Calculated properties

Q: What does DFT (PBEsol) give for TiPb₂NbO₆ (Pmm2)?
A: The mean atomic volume is 12.7 A^3/atom.

Task: estimate the DFT (PBEsol) result for BAl2N3 (P3m1) (at 12 GPa).
Answer: mean atomic volume 8.6 A^3/atom

Task: estimate the PW91 result for HfAlC₂ (P4/mmm).
Answer: mean atomic volume 11.6 A^3/atom

Q: What does DFT (PBE) give for InSb (Pmmn)?
A: The mean atomic volume is 28.2 A^3/atom.
In experiments on InSb (F-43m), the volume is 33.98 Å³/atom (diffraction).

Task: estimate the PET-OMat-S (machine-learned potential) result for HfZr₆TiN₈ (P2/m).
Answer: mean atomic volume 11.8 A^3/atom

Q: What does r2SCAN meta-GGA give for Sn3SiGe2 (Imm2) (+2% biaxial strain in the (001) plane)?
A: The mean atomic volume is 28.9 A^3/atom.

Task: estimate the PBE+D3(BJ) result for beta-InSe.
Answer: mean atomic volume 29.5 A^3/atom

Q: What does DFT (PBE) give for CoPtPdZn (Pmm2) (+2% (100) biaxial strain)?
A: The mean atomic volume is 14.4 A^3/atom.

Task: estimate the DFT (PBEsol) result for MgZrAs₂ (R3̄m).
Answer: mean atomic volume 20.3 A^3/atom

Q: What does Stillinger-Weber (force field) give for Zn₆S₃SeTe₂ (P3m1) (+0.8% (0001) biaxial strain)?
A: The mean atomic volume is 23.6 A^3/atom.

Task: estimate the DFT-LDA result for Li₂Pt (P6₃/mmc).
Answer: mean atomic volume 12.5 A^3/atom
Experiment gives Li2Pt (P6/mmm) a volume of 13.52 Å³/atom (diffraction).

Task: estimate the DFT (PBE) result for In₂Al₂As₂SbP (Pm).
Answer: mean atomic volume 27.2 A^3/atom

Q: What does r2SCAN meta-GGA give for NaScHf₂O₆ (Amm2)?
A: The mean atomic volume is 13.5 A^3/atom.

Task: estimate the rev-vdW-DF2 result for CdGeO₂ (P4mm) (at 1 GPa) (remark: doubtful: it relaxed to a cell whose proportions differ from the given one's by over 8%).
Answer: mean atomic volume 13.9 A^3/atom

Task: estimate the PET-OMAD-S (machine-learned potential) result for NbZrCN (R3m).
Answer: mean atomic volume 11.5 A^3/atom

Task: estimate the PET-OMat-S (machine-learned potential) result for Sr2HfSnO6 (P4/mmm) (at 5 GPa).
Answer: mean atomic volume 13.6 A^3/atom